PBEsol gives the ZrHfO4 (100) surface (I-4m2) (4.0 Å slab) a calculated lowest direct bandgap of 4.700 eV.

PBE gives the Na2ClBr (10-10) surface (R-3m) (10.8 Å slab) a calculated lowest direct bandgap of 2.930 eV.

PBE0@PBE predicts that BaSeO3 (P21/m) has a calculated lowest direct bandgap of 5.955 eV.

HSE06@PBE gives CdBiO2Cl (P21/m) a calculated lowest direct bandgap of 4.165 eV.

Experimentally, PbI2 (hexagonal, P-3m1) has a band gap of 2.3 eV (300 K, direct). LAK predicts that 12R-PbI2 (R-3m) has a calculated lowest direct bandgap of 2.729 eV.

In experiments on bulk Sb2Se3 (orthorhombic, Pnma), the smallest direct gap is 1.17 eV (298 K). HSE03 predicts that a free-standing 2D crystal of Sb2Se3 (Pnma) (3 monolayers) has a calculated lowest direct bandgap of 1.201 eV.

rSCAN predicts that a (11-20)-oriented slab of CdHgS2 (about 8 Å thick, with selenium in place of the outermost sulfur) has a calculated lowest direct bandgap of 1.651 eV.

r2SCAN predicts that the SnGe3 (11-20) surface (P3m1) (slab thickness 8.3 Å, H-passivated) has a calculated lowest direct bandgap of 1.532 eV.

PBE gives a (11-20)-oriented slab of Y2CSe (slab thickness of about 7 Å, indexed in the ordered cell, Se atoms nearest the surface replaced with S) a calculated lowest direct bandgap of 0.934 eV.

PBE predicts that Cu2InAlO4 (C2/m) has a calculated lowest direct bandgap of 1.233 eV.

Measurements on BN (hexagonal layered, P63/mmc) find a smallest direct gap of 6.36 eV (film, 300 K, photocurrent excitation spectroscopy). HSE03 gives c-BN a calculated lowest direct bandgap of 10.26 eV.

Experimentally, bulk K2PdC2 (P-3m1) has a smallest direct gap of 2.55 eV (powder, diffuse reflectance). HSE06@PBE gives the K2PdC2 (11-20) surface (P-3m1) (7.8 Å slab) a calculated lowest direct bandgap of 1.881 eV.